DFT results

Task: estimate the HSE06 result for AsCuK4LiSb (Cm).
Answer: cell volume per atom 31.8 A^3/atom

Task: estimate the r2SCAN-L result for NbRu2Ti3 (P4/mmm).
Answer: cell volume per atom 15.5 A^3/atom

Q: What does MS-B86bl give for FInO3Se (P-1)?
A: The hole effective mass (harmonic mean over directions) is 2.754 m_0 and the median ħω of optical transitions is 8.738 eV.

Task: estimate the HSE06 result for Cl2O2Sr2Zn (C2/m).
Answer: calculated band-gap energy 5.43 eV
In the lab, Cl2O2Sr2Zn (I4/mmm) shows a band gap of 3.66 eV (powder, 295 K, diffuse reflectance).

Q: What does MS-B86bl give for As2CuMg2O8 (P-1) (remark: doubtful)?
A: The hole effective mass (harmonic mean over directions) is 3.424 m_0.

Task: estimate the optB86b-vdW result for Ag2AlGaO4 (P2/m) (remark: doubtful).
Answer: hole effective mass (harmonic mean over directions) 0.773 m_0

Task: estimate the PBEsol result for In2LuMgPd4 (R-3m).
Answer: cell volume per atom 17.3 A^3/atom

Task: estimate the PBEsol result for C8Si5Zr3 (P3m1).
Answer: calculated lowest direct bandgap 0.771 eV

Q: What does r2SCAN+rVV10 give for PtS3SeZr (Pm)?
A: The a-axis lattice constant is 5.915 Å, the b-axis lattice constant is 3.645 Å, the c-axis length is 6.009 Å, the ρ is 5.927 g/cc, the ⟨d_NN⟩ is 2.446 Å and the conventional unit cell angle β is 93.73 deg.

Q: What does HSE06 give for Mo3Ti (Fm-3m) (biaxially strained by +3% in the (111) plane)?
A: The average DOS within approximately ±0.2 eV of the Fermi level is 0.645 states/eV per atom and the mean Fermi velocity ⟨v_F⟩ is 6.726 10⁵ m/s.

Task: estimate the HSE06+D3 result for C14H4S12 (P-1) (under uniaxial strain of +2% in the [010] direction).
Answer: a-axis lattice constant 6.318 Å, b-axis lattice constant 6.660 Å, c-axis length 12.20 Å, ρ 1.881 g/cc, ⟨d_NN⟩ 1.432 Å and minimum distance from C to its nearest neighbors 1.084 Å

Task: estimate the PET-OMAD-S (machine-learned potential) result for Lu4SnTe4 (C2/m).
Answer: G_H 12.14 GPa, Young's modulus E in the Hill approximation 31.70 GPa, Poisson's ratio (Hill) 0.305, polycrystalline longitudinal elastic wave velocity v_l 2.315 km/s, transverse sound velocity v_t of the polycrystalline aggregate 1.225 km/s and elastic-constant Debye temperature T_D 130.8 K

Q: What does HSE06 give for As2Ga3Sb (P31m)?
A: The calculated band-gap energy is 0.44 eV.

Task: estimate the HSE06 result for MgMoO6Pb2 (C2/m).
Answer: calculated lowest direct bandgap 3.062 eV and median ħω of optical transitions 6.294 eV

Task: estimate the EV93 result for Co2Cr3Fe2 (Cm).
Answer: calculated band-gap energy 0.00 eV

Q: What does PBEsol give for AlCo3Ti2 (R-3m)?
A: The bulk modulus B is 196 GPa.

Q: What does SOGGA give for Ag5SbTe4 (C2/m)?
A: The cell volume per atom is 24.1 A^3/atom.

Q: What does PBEsol give for AlGaN4Sc2 (I-4) (under uniaxial strain of +3% in the [110] direction)?
A: The E_strained − E_unstrained is 3.781 meV atom⁻¹ and the uniaxial stress (tension positive) is 3.074 GPa.

Q: What does LDA give for Ba2PbSrTe4 (P2/m)?
A: The hole effective mass (harmonic mean over directions) is 0.489 m_0.

Task: estimate the B3PW91 result for CdTe (Pnma) (on the lattice of HgTe).
Answer: calculated band-gap energy 1.99 eV
As measured, unstrained CdTe (sphalerite, F-43m) has a band gap of 1.5 eV (at Γ).

Task: estimate the MACE-MPA-0 (machine-learned potential) result for Ba2BiLi2Sb (Imma) (biaxially strained by +1% in the (001) plane).
Answer: E_strained − E_unstrained 1.202 meV atom⁻¹ and ⟨σ_∥⟩ (tension positive) 0.593 GPa

Task: estimate the r2SCAN+rVV10 result for Au2GaPtSc4 (R-3m).
Answer: average DOS within approximately ±0.2 eV of the Fermi level 0.596 states/eV per atom

Q: What does r²SCAN give for Lu2STe (R3m)?
A: The transverse sound velocity v_t of the polycrystalline aggregate is 2.403 km/s, the elastic-constant Debye temperature T_D is 279.1 K and the mean Fermi velocity ⟨v_F⟩ is 3.703 10⁵ m/s.

Task: estimate the MACE-MPA-0 (machine-learned potential) result for CrO4Sc (I41/amd) (optimized from an orthorhombic Fddd starting geometry).
Answer: ΔE relative to I41/amd 0.000 meV atom⁻¹

Q: What does EAM (force field) give for TaPt2Ni (I4/mmm) (+3% uniaxial strain along [001], other dimensions held) (remark: doubtful: it relaxed to a cell whose proportions differ from the given one's by over 8%)?
A: The E_strained − E_unstrained is 8.422 meV atom⁻¹ and the uniaxial stress (tension positive) is 6.001 GPa.

Q: What does LDA+SOC give for NiPt (R-3m)?
A: The total magnetic moment per atom is 0.44 μB per atom.
In experiments on Ni0.5Pt0.5 (alloy, Fm-3m), the saturation moment per atom is 0.22 μB (average moment per atom).

Task: estimate the PBEsol result for chalcopyrite CuGaS2 (uniaxially strained by -3% along [110], zero transverse strain).
Answer: m_e* 0.13 m_0
Experimentally, unstrained CuGaS2 (I-42d) has an electron mass of 0.13 m_e (phase-shift-difference).

Q: What does PBEsol give for LiRuO3 (P21/c) (remark: doubtful)?
A: The max. atomic spin moment m_s is 0.000 μ_B.

Q: What does r²SCAN give for NiAuSn (I4/mmm)?
A: The enthalpy of formation is -0.08 eV/atom.

Task: estimate the LDA result for AuCu4In (C2/m).
Answer: average DOS within approximately ±0.2 eV of the Fermi level 0.304 states/eV per atom

Task: estimate the HSE06 result for CrTa2Zn (P4/mmm).
Answer: elastic-constant Debye temperature T_D 353.4 K

Task: estimate the BLYP result for Sn2SiGe2 (R3m) (+2.4% biaxial strain in the (0001) plane, other dimensions held).
Answer: average DOS within approximately ±0.2 eV of the Fermi level 0.081 states/eV per atom